Computed values

When the (001) surface of Ta5Ru6Ni (space group Immm) (12.8 Å film) is calculated with r²SCAN, the N(E) within ~0.2 eV of E_F is 0.672 states/eV per atom. When a (100) slab of ZrTiO4 (zirconium titanate) (space group P-42_1m) (7.1 Å thick film) is calculated with DFT-LDA, the E_vac − E_CBM is 5.2 eV. We ran GAM on In (indium metal) (space group P4_132) and found that its N(E) within ~0.4 eV of E_F is 0.420 states/eV per atom. When hexagonal FeGe (space group P6/mmm) is calculated with r²SCAN, the magnetization M is 1.0 μ_B/atom. In experiments on FeGe (P213), the net moment is 0.5 μB/atom (on a bulk sample).